DFT results

crystal, space group, case, measured, functional, remark, result
CrRu2Zn, "P4/mmm, #123", -, -, MACE-MPA-0 (machine-learned potential), -, volume 13 Å³ per atom
(11-20)-oriented Y2NiZnO6 surface, "R-3, #148", 10.9 Å thin film, -, PBEsol, -, surface energy 1.2 J/m²
Ca2ScPd3, P4/mmm, -, -, PBEsol, -, density of states within about 0.2 eV of the Fermi level 0.573 states/eV per atom
Sc3NbO, "Pm-3m, #221", -, -, r2SCAN, -, density of states within about 0.4 eV of the Fermi level 1.035 states/eV per atom
(010)-oriented Sr2Bi2O2S3 surface, "C2/m, #12", 4.0 Å thin film, -, PBEsol, -, ionization potential 5.4 eV
(110)-oriented GdCrO4 surface, "I4_1/amd, #141", 7.6 Å thin film, -, HSE06, -, density of states within about 0.2 eV of the Fermi level 0.267 states/eV per atom; spin polarisation near the Fermi level 100 %; largest spin moment on one atom 6.953 μB
YZrN2, "R-3m, #166", -, -, PBEsol, -, density of states within about 0.4 eV of the Fermi level 0.220 states/eV per atom
CdHg2Te3, "Pm, #6", "substitutional Zn impurity at the Cd site (ZnCd) (site 1 of 2), site fraction 1/4", -, r2SCAN, -, substitution energy 0.1 eV
CaAg2, "Imma, #74", "neutral Ag on the Ca site (AgCa), 24-atom supercell, Ag-rich conditions", -, optB88-vdW, doubtful: it includes the strain energy of another functional's geometry, defect formation energy 0.8 eV
ordered Ga0.5Al0.5Sb, "P-4m2, #115", -, -, r2SCAN, -, lattice constant a 4.357 Å; lattice constant c 18.43 Å
(001)-oriented TiNb10 surface, "C2/m, #12", 12.3 Å thin film, -, r2SCAN+D3(BJ)-ATM, -, density of states within about 0.2 eV of the Fermi level 1.325 states/eV per atom
Fe4As4SbP3, "Cm, #8", -, -, PBEsol+DMFT, -, calculated band gap 0.0 eV
Cu3InO6, "C2/m, #12", "substitutional Hg impurity at the Cu site (HgCu) (4-fold site), site fraction 1/9", -, HISS, -, density of states within about 0.4 eV of the Fermi level 0.068 states/eV per atom; spin polarisation near the Fermi level -100 %; net spin moment of the cell 11 μB; largest spin moment on one atom 1.134 μB
Ti5TaCo6, -, "(010) film, about 12 Å thick ({110} on the underlying cubic axes), with Ir for the outermost Co", -, r2SCAN, -, net moment 0.3 μB per atom
Ba3SrPt2O9, "P-3m1, #164", "substitutional Cs impurity at the Ba site (CsBa) (9-fold site), site fraction 1/6", -, r2SCAN, -, lattice constant a 5.907 Å; lattice constant c 7.482 Å; mean distance from the doped site to its 9 nearest neighbours 3.037 Å; change in volume per atom 0.948 %
Ca4Bi2AsPO12, "Cm, #8", -, -, r2SCAN, -, mean distance from P to its 4 nearest neighbours 1.548 Å
(101)-oriented scheelite-type LiBiF4 surface, -, 9.6 Å thin film, -, r2SCAN, -, ionization potential 7.1 eV
Mg3ZrCu8, "P3m1, #156", "substitutional Zn impurity at the Cu site (ZnCu) (site 1 of 4), site fraction 1/24", -, r2SCAN+rVV10, doubtful: it includes the strain energy of another functional's geometry, substitution energy -0.3 eV
Ta2MoSe4Te2, "P3m1, #156", "neutral missing Ta atom (VTa) (site 1 of 2), supercell size: 36 atoms, reference: pure elements", -, HSE06, doubtful: it includes the strain energy of another functional's geometry, defect formation energy 4.5 eV
(101)-oriented cristobalite SiO2 surface, "P4_12_12, #92", 4.1 Å thin film, "SiO2 (amorphous, fused silica): mean surface energy = 0.3 J/m² (approximate, solid-vapour)", PET-MAD-S 1.6+D3(BJ) (machine-learned potential), -, surface energy 0.7 J/m²
perovskite YVO3, "Pnma, #62", -, volume = 11.14 Å³/atom (diffraction), PET-OMat-S (machine-learned potential), -, volume 12 Å³ per atom
MoWCo3Pt4, "Cm, #8", -, -, r2SCAN, doubtful, bulk modulus 254 GPa
CdSiSb2, I-42d, -, -, PET-OMat-S+D3(BJ) (machine-learned potential), -, energy of formation 0.2 eV per atom
(010)-oriented In2SnTeO8 surface, "Cmmm, #65", 10.5 Å thin film, -, r2SCAN+D3(BJ)-ATM, -, ionization potential 7.6 eV
CaNiO3, I4/mcm, "(100) surface, 10.1 Å film", -, CHGNet 0.3.0 (machine-learned potential), -, surface energy 0.7 J/m²
CdPbO3, R-3, -, -, HSE06, -, mean electron mass 0.16 electron masses
La2PTe, "R3m, #160", -, -, r2SCAN, -, density of states within about 0.4 eV of the Fermi level 0.498 states/eV per atom
ZnIn4Ga5, P1, "Li substituting for Ga (site 1 of 5), 1 in 15", -, PBEsol, -, lattice constant a 5.748 Å; lattice constant b 6.515 Å; lattice constant c 6.790 Å; mean distance from the doped site to its 10 nearest neighbours 2.793 Å; change in volume per atom -0.582 %
(100)-oriented CaLa2Ni2 surface, "Cmmm, #65", 4.1 Å thin film, -, PBEsol, -, work function 2.3 eV
Cs4MgAs2, R-3m, -, -, PET-OMAD-S+D3(BJ) (machine-learned potential), -, elastic constant C44 6.41 GPa; Poisson's ratio (Hill average) 0.292; longitudinal speed of sound in a polycrystal 2.476 km/s; transverse speed of sound in a polycrystal 1.343 km/s; elastic Debye temperature 126.7 K
AgCuAl2Te4, I-42m, -, -, N12, -, mean electron mass 0.10 electron masses
CdZn2STe2, "Imm2, #44", "substitutional Br impurity at the S site (BrS), site fraction 1/5", -, r2SCAN, -, substitution energy 1.2 eV